{"formula": "Cs₂NaFeF₆", "sg": "No. 225", "xc": "r2SCAN+U", "atomic volume [Å3/atom]": 16.6, "measured": "volume = 16.68 Å³/atom (diffraction)"}
{"formula": "PuTa₄S₈", "sg": "No. 12", "xc": "r2SCAN meta-GGA", "atomic volume [Å3/atom]": 21.3}